Calculated properties

Calculations on UPtSn (P-62m) with PBEsol yield a volume of 21.3 Å³/atom. Experimentally, UPtSn (F-43m) has a volume of 24.14 Å³/atom (diffraction).